{"formula": "TaPt3", "sg": "P63/mmc", "xc": "PBE", "volume [Å³ per atom]": 15.9, "experiment": "TaPt3 (Pmmn): volume 15.39 Å³/atom (diffraction)"}
{"formula": "CaCuN", "sg": "P4/mmm", "xc": "r²SCAN", "formation energy [eV per atom]": -0.57}
{"formula": "YCo4P3", "sg": "P4/mmm", "xc": "PBE, from the elastic constants", "longitudinal sound speed of a polycrystal [km/s]": 6.72, "shear sound speed of a polycrystal [km/s]": 3.87, "Debye temperature from the elastic constants [K]": 544}
{"formula": "Sc6Fe14Co8Al", "sg": "Fm-3m", "xc": "r²SCAN", "volume [Å³ per atom]": 13.8}
{"formula": "Ba2VWO6", "sg": "P1", "xc": "r²SCAN+U", "remark": "the magnetic order is undecided", "largest atomic moment [μB]": 2.03, "magnetisation [T]": 0.00}
{"formula": "Cs4K3PdP2", "sg": "Cmcm", "xc": "r²SCAN", "formation energy [eV per atom]": -0.27}
{"formula": "K2NiF4-type Ca2GeO4", "xc": "r²SCAN", "volume [Å³ per atom]": 11.6, "experiment": "Ca2GeO4 (Pnma): volume 14.46 Å³/atom (295 K, diffraction)"}
{"formula": "NaGd2CuS4", "sg": "R3m", "xc": "PBE", "volume [Å³ per atom]": 22.2}